Crystal, Space group, System, Functional, Remark, Result, experiment
ordered Cd0.5Hg0.5Se, P3m1, -, PET-OMat-S+D3(BJ) (machine-learned potential), -, shear modulus (VRH average) 13.24 GPa; Hill-averaged Young's modulus 36.44 GPa; elastic stiffness coefficient c11 67.37 GPa; elastic stiffness coefficient c12 43.92 GPa; elastic stiffness coefficient c13 34.97 GPa; elastic stiffness coefficient c33 80.35 GPa, -
ordered Sn0.1Ge0.9, Imm2, -, PBE+SOC, doubtful, mean density of states in a window of roughly ±0.2 eV centred on EF 0.028 states/eV per atom, -
Hf2ZrSiO8, I-4m2, -, DFT (PBEsol), -, unit-cell parameter a 6.723 Å; c 6.382 Å; ρ_calc 6.957 g/cc; ⟨dNN⟩ 1.842 Å; minimum first-shell coordination distance d_min of O 1.656 Å, -
sinoite (disilicon dinitride oxide), -, +2% (100) biaxial strain, DFT (PBEsol), -, unit-cell parameter a 8.848 Å; lattice parameter b 5.631 Å; c 4.965 Å; ρ_calc 2.690 g/cc; ⟨dNN⟩ 1.676 Å; minimum first-shell coordination distance d_min of O 1.631 Å, "Si2N2O (Cmc21): a = 8.843, b = 5.473, c = 4.835 Å (diffraction, on the paper's own axes); unstrained Si2N2O (orthorhombic, Cmc21): density 2.81 g/cm³ (theoretical (full) density)"
ordered Mg0.375Cd0.375Zn0.25O, Pmm2, -, LAK, -, calculated band gap 1.77 eV, -
ordered Sn0.1Si0.4Ge0.5, I-4, -, GFN1-xTB (tight binding), doubtful, CBM effective mass 0.32 m₀, -
AlGa2N3, P3m1, -, PET-OMat-S (machine-learned potential), -, elastic stiffness coefficient c44 100.4 GPa, -
NiAg, R-3m, -, DFT (PBEsol), doubtful, spin polarization around the Fermi energy -48.45 %, -
SnSiCS, -, sheet, r2SCAN meta-GGA, doubtful, conduction band minimum below the vacuum level 3.41 eV, -
Ba3Zr3Sn2C2, P-4m2, -, RPBE, -, formation energy per atom -0.04 eV per atom, -
cubic perovskite lead titanate, -, -, GW (G₀W₀@PBE), -, calculated min. direct gap 2.842 eV, -
zinc-blende Si0.5Ge0.5, -, sheared by +3.38% between the [110] and [001] axes, GW (G₀W₀@PBE), -, calculated min. direct gap 2.257 eV, -
SrMg2Bi2, P-3m1, in the unit cell of BaMg2Bi2, DFT (PBE), -, ⟨dNN⟩ 3.115 Å; mean distance d_avg of the 6 nearest atoms from the Sr site 3.552 Å, -
Sb2SeTe2, -, "2D sheet, isotropic in-plane strain of +1.5%", DFT-LDA, -, lowest zone-centre optic mode frequency (negative when imaginary) 50.86 cm^-1, -
BaCd2P2, P-3m1, -, CHGNet 0.3.0 (machine-learned potential), -, elastic stiffness coefficient c44 9.15 GPa; Poisson's ratio (Hill) 0.366; polycrystalline longitudinal elastic wave velocity vl 3.000 km/s; polycrystalline transverse sound velocity 1.381 km/s; θD from elastic constants 155.6 K, -
MgLu2C2, P-3m1, -, PET-OMAD-S (machine-learned potential), -, lowest zone-centre optic mode frequency (negative when imaginary) 135.8 cm^-1, -
hafnium silicate, Pmmm, at 5 GPa, rSCAN, -, CBM effective mass 0.65 m₀, -
ordered Sc0.75In0.25N, R-3m, -, AM05, -, volume 11.5 Å³ per atom, -
germanium disulfide, I-42d, uniaxial strain ∥ [110]: +1%, PBE+D3(BJ), -, calculated band gap 2.56 eV, unstrained GeS2 (phase not stated): band gap 3.4 eV
WMo2S6, Cm, "+3% biaxial strain in the (001) plane, other dimensions held", PBE0@PBE, -, calculated band gap 1.58 eV, -
thallium hexachlorostannate, Fm-3m, -, DFT (PBE), doubtful, directionally averaged hole effective mass (harmonic mean) 1.764 m₀, -
copper gallium sulfide, P63/mmc, -, DFT-LDA, -, formation energy per atom -0.47 eV per atom, -
Sc2Zr2O7, Fd-3m, -, r²SCAN0, -, calculated min. direct gap 4.317 eV, -
KO3Cl, Pnma, -, HSE06@PBE, "doubtful: the step to a band edge, which was taken from another method's bands, may not hold here", calculated min. direct gap 7.439 eV, KO3Cl (P21/m): band gap 8.0 eV (reflection and photoemission yield spectra)